Within r2SCAN+D3(BJ), monoclinic GaAlBP3 [#8] is found to have a calculated Eg (direct) of 1.490 eV.
rhombohedral Na2TaNbO6 [#146] was studied in evGW@r2SCAN, where its calculated Eg (direct) equals 4.978 eV.
MgHgGe2P4 [I-4] (+2.4% uniaxial strain along [001]) was studied in PBEsol+D3, where its calculated Eg (direct) equals 1.111 eV.
Within PBEsol0, monoclinic Cs4MgCdGe2 [#12] is found to have a calculated Eg (direct) of 1.235 eV.
InGa3Sb3As [R3m] (-3% uniaxial strain along [11-20], other dimensions held) was studied in r²SCAN, where its calculated Eg (direct) equals 0.214 eV.
Within sX-LDA, tetragonal La2CdZnBi2O2 [#115] is found to have a calculated Eg (direct) of 0.789 eV.
monoclinic B6As5Sb [#8] (using the B6P5Sb cell parameters) was studied in mTASK, where its calculated Eg (direct) equals 1.242 eV.
Within evGW@r2SCAN, orthorhombic Cd4SSe2Te [#38] is found to have a calculated Eg (direct) of 1.219 eV.
In the lab, Cs2HgSe2 (Pbam) shows a band gap of 2.9 eV (powder, diffuse reflectance). Cs2HgSe2 [C2/m] was studied in HSE06, where its calculated Eg (direct) equals 2.586 eV.
Within CAM-B3LYP, monoclinic MgHg2S3 [#9] (under uniaxial strain of -1.2% in the [010] direction) is found to have a calculated Eg (direct) of 4.206 eV.
Within HSE06, cubic LiNbCoAl [#216] (under uniaxial strain of -2.4% in the [110] direction) is found to have a calculated Eg (direct) of 1.349 eV, an optical transition energy (median) of 2.886 eV, a strain energy Es of 6.536 meV per atom and a uniaxial tensile stress (negative in compression) of -6.721 GPa.
triclinic C9H5F3MoO3 [#1] was studied in r2SCAN+D3(BJ)-ATM, where its calculated Eg (direct) equals 3.301 eV.
Measurements on unstrained WO3 (P21/c) find a smallest direct gap of 3.5 eV (direct optical gap, photoelectrochemical). Within HSE06, β-tungsten trioxide [#60] (uniaxial ε_[001] = +3.6%, ε⊥ = 0) is found to have a calculated Eg (direct) of 2.849 eV and a directional harmonic mean hole mass ⟨1/mh*⟩⁻¹ of 1.648 m_e.
cubic lead zinc tungstate (Pb2ZnWO6) [#225] (using the Ba2ZnWO6 cell parameters) was studied in HSE06@PBE, where its calculated Eg (direct) equals 3.845 eV.
Measurements on Sn (Fd-3m) find a band gap of 0 eV (at an unstated temperature). tetragonal tin (Sn) [#96] was studied in HSE06, where its calculated Eg (direct) equals 0.482 eV.
triclinic C18H12N4 [#2] was studied in HSE06+D3(BJ), where its calculated Eg (direct) equals 2.184 eV.